Simulation summary

Calculations on hexagonal MoSSe (P-6m2) (-0.5% uniaxial strain along [0001]) with GW (G0W0@PBE) yield a calculated VBM–CBM gap of 1.0 eV. In the lab, MoSSe (Janus 1H monolayer, P3m1) shows an optical gap of 1.75 eV (monolayer, 77 K, photoluminescence). With DFT-PBEsol, we obtain for Heusler FeCo2Ge (Fm-3m) a lattice parameter a of 5.648 Å, a ρ of 9.082 g/cc and a ⟨dNN⟩ of 2.446 Å. When it is measured, a = 5.743 Å. With revPBE, we obtain for tetragonal rubidium sodium copper bromide (RbNaCuBr4) (I-4m2) a density of states N(E) averaged over approximately EF ± 0.2 eV of 0.455 states/eV per atom. With PET-OMAD-S (machine-learned potential), we obtain for LuI2 (Fm-3m) a ΔHf of -1.0 eV per atom. With GW (G0W0@PBE), we obtain for trigonal In3P2As (P3m1) (-1.5% biaxial strain in the (0001) plane) a calculated lowest direct band-gap energy E_dir of 0.629 eV. With DFT-PBEsol, we obtain for trigonal ZnCdSeTe (P3m1) (remark: doubtful) a one-third of the trace of the high-frequency dielectric tensor of 8.524 and a n∞ (orientational average) of 2.920. With rev-vdW-DF2, we obtain for orthorhombic GeS (Pnma) (+2% uniaxial strain along [001], other dimensions held) (remark: doubtful) an effective mass of electrons of 0.28 mₑ. With HSE06@PBE, we obtain for LiF (Fm-3m) (+1.6% uniaxial strain along [001], other dimensions held) a calculated lowest direct band-gap energy E_dir of 11.29 eV. Experimentally, unstrained LiF (Fm-3m) has a band gap of 13.7 eV (single crystal, optical absorption). With optB88-vdW, we obtain for trigonal magnesium zinc telluride (MgZn3Te4) (P3m1) an effective mass of electrons of 0.09 mₑ. With DFT-PBEsol, we obtain for monoclinic scandium indium aluminum nitride (Sc3InAl2N6) (Cm) (+1.5% biaxial strain in the (001) plane, other dimensions held) an effective mass of electrons of 0.49 mₑ. Calculations on orthorhombic GeSiO4 (Cmmm) with DFT-PBEsol yield a cell volume per atom of 9 A^3/atom. Calculations on Li3TaO4 (Pmn21) with DFT-PBE yield a ΔHf of -2.5 eV per atom.